{"compound": "Nb1 Ni2 Rh1", "space_group": "Pmmn", "system": "palladium atom occupying a rhodium lattice site, substitution level 1/8", "method": "PBEsol", "mean density of states in a window of roughly ±0.4 eV centred on EF [states/eV per atom]": 0.656}
{"compound": "La1 Se1 Te1 Tl1", "space_group": "R3m", "system": "sulfur atom occupying a tellurium lattice site, S doping level: 25%", "method": "r2SCAN", "calculated largest eigenvalue gap in the neighborhood of the Fermi level [eV]": 1.813, "calculated energy gap between occupied and unoccupied states [eV]": 1.813}
{"compound": "Al12 W1", "space_group": "Im-3", "system": "silicon atom occupying a tungsten lattice site, substitution level 1/4", "method": "PET-OMat-S (machine-learned potential)", "substitutional energy [eV]": 2.40}
{"compound": "Al2 B1 Cu4 In1 S8", "space_group": "C2", "method": "HSE06", "mass density [g/cm3]": 3.947, "mean NN distance [Å]": 2.182, "cell parameter a [Å]": 7.486, "unit cell dimension b [Å]": 10.30, "unit cell dimension c [Å]": 7.531, "conventional unit cell angle β [°]": 90.30}
{"compound": "Al4 As1 In1 Sb4 (11-20)", "space_group": "R3m", "system": "film thickness 6.5 Å", "method": "HISS", "remark": "doubtful: it includes the strain energy of another functional's geometry", "γ_surf [J/m2]": 0.66}
{"compound": "Mn1 Pt3 Sb8 (0001)", "space_group": "R-3", "system": "film thickness 7.4 Å", "method": "PBEsol", "remark": "not the ground state", "mean NN distance [Å]": 2.628, "film thickness measured between the outermost atomic centers [Å]": 5.885, "minimum nearest-neighbour distance [Å]": 2.581}
{"compound": "orthorhombic silver aluminate", "system": "phosphorus atom occupying an aluminum lattice site, substitution level 1/8", "method": "HSE06", "calculated largest eigenvalue gap in the neighborhood of the Fermi level [eV]": 1.805, "calculated energy gap between occupied and unoccupied states [eV]": 0.000, "lab value": "undoped AgAlO2 (Pna21): band gap 2.95 eV (powder)"}
{"compound": "Ag4 Cu4 Pt3 Ru3", "space_group": "P-1", "method": "r2SCAN", "mean density of states in a window of roughly ±0.4 eV centred on EF [states/eV per atom]": 0.709, "Voigt–Reuss–Hill shear modulus [GPa]": 64.75, "isotropic Young's modulus in the Voigt–Reuss–Hill (VRH) scheme [GPa]": 172.7, "highest zone-center phonon frequency of the computed cell [1/cm]": 229.8, "energy relative to the composition-weighted average of Pt3Ag2Cu2 and Ru3Ag2Cu2 in their C2/m forms [meV/atom]": 8.504, "polycrystalline Poisson's ratio ν (Hill average)": 0.333}